DFT results

Within PET-OMAD-S (machine-learned potential), Nb4Mo [I4/m, #87] (ε_biax = -1% in the (001) plane) is found to have an average volume per atom of 16.9 Å³/atom.

Within PBEsol, SrZn2SnGe [I4mm] (on the lattice of SrZn2GaGe) is found to have a (ρλ)_c of 20.23 10⁻¹⁶ Ω m².

Within SevenNet-l3i5+D3(BJ) (machine-learned potential), PtN2O2 [R-3m, #166] is found to have an average volume per atom of 15.3 Å³/atom.

Within PBEsol, Ca6HfSe7S [I4mm, #107] is found to have an average volume per atom of 25.9 Å³/atom.

BaTa2O6 [P4/mmm, #123] was studied in r²SCAN, where its average volume per atom equals 14.1 Å³/atom.

MgHgZn2S4 [I-42m, #121] was studied in PBEsol, where its bulk elastic modulus equals 68 GPa.

Within PBEsol, Hf3Nb5Ru4 [I4/mmm, #139] is found to have a mass density of 11.51 g cm⁻³, a mean nearest-neighbour distance of 2.771 Å, a cell parameter a of 4.491 Å, a lattice parameter c of 20.08 Å, a mean separation ⟨d⟩ between hafnium and its 8 closest neighbors of 2.862 Å and a mean separation ⟨d⟩ between niobium and its 8 closest neighbors of 2.815 Å.

Within r2SCAN0+SOC, Zn4SSe2Te [I-42m] is found to have an average volume per atom of 23.2 Å³/atom.

Within HSEsol, MgCdSTe [P3m1] (+0.5% uniaxial strain along [0001]) is found to have an average volume per atom of 28.3 Å³/atom.

KAgC2 [P4/mmm, #123] was studied in PBE0, where its average volume per atom equals 24.7 Å³/atom.

Mg2ScAu [P4mm, #99] was studied in SCAN+rVV10 (remark: doubtful: it includes the strain energy of another functional's geometry), where its formation energy equals -0.53 eV atom⁻¹.

Within r2SCAN+D3(BJ), Cd2AlPO2 [Cmc21, #36] (remark: doubtful) is found to have an εs of 11.3.

Within r²SCAN, Cu4Sn2S2Te3Se [P1] is found to have a formation energy of -0.25 eV atom⁻¹.

SnSi3 [P-4m2, #115] was studied in GFN1-xTB (tight binding), where its average volume per atom equals 24.1 Å³/atom.

ZnCd2Ge3As6 [C2, #5] was studied in PBEsol, where its formation energy equals -0.02 eV atom⁻¹.

ScMnNi4 [F-43m, #216] was studied in MACE-MPA-0 (machine-learned potential), where its Hill shear modulus equals 60.47 GPa, its Hill Young's modulus EH equals 158.8 GPa, its elastic tensor component C11 equals 207.9 GPa, its elastic tensor component C12 equals 109.0 GPa, its elastic tensor component C44 equals 69.16 GPa and its Voigt-Reuss-Hill Poisson ratio ν_VRH equals 0.314.

Within PET-OMat-S (machine-learned potential), Zr3Sc2Zn [P4/mmm, #123] is found to have an average volume per atom of 22.0 Å³/atom.

In experiments on unstrained Cu2ZnSnS4 (I-4), the volume is 20.02 Å³/atom (293 K, diffraction). Cu2ZnSnS4 [P-42m, #111] (ε_biax = -1.2% in the (001) plane) was studied in HSE06, where its average volume per atom equals 20.0 Å³/atom.

RuSi2 [I4/mcm, #140] (in the unit cell of CoSi2) was studied in r2SCAN+rVV10, where its density of electronic states g(E) within roughly 0.2 eV on either side of the Fermi level equals 0.562 states/eV per atom.

Cs2Ga2As2O [C2/m, #12] (sheared by +4.5% between the [100] and [010] axes) was studied in PBEsol, where its lowest zone-centre optic mode frequency (negative when imaginary) equals 49.67 cm^-1.

Within r²SCAN, CaBePH [P3m1] is found to have an average volume per atom of 13.5 Å³/atom.

Ba2CuZnGe2 [P-6m2, #187] was studied in r²SCAN, where its ρab (phonon-limited, 300 K) equals 26.93 μΩ cm and its electron-phonon interaction constant lambda equals 0.299.

Within HSE06, RuPtAgAl [F-43m, #216] is found to have a formation energy of -0.21 eV atom⁻¹.

Within PET-MAD-S 1.6 (machine-learned potential), CsK3Se2 [P-4m2] is found to have a lowest zone-centre optic mode frequency (negative when imaginary) of 51.81 cm^-1, a κl,avg (300 K) of 0.881 W m⁻¹ K⁻¹, a lattice thermal conductivity κ⊥ (normal to c) at room temperature of 0.969 W m⁻¹ K⁻¹, a c-axis component of the lattice thermal conductivity tensor at room temperature of 0.704 W m⁻¹ K⁻¹ and a directionally averaged lattice thermal conductivity at room temperature without isotope scattering of 0.883 W m⁻¹ K⁻¹.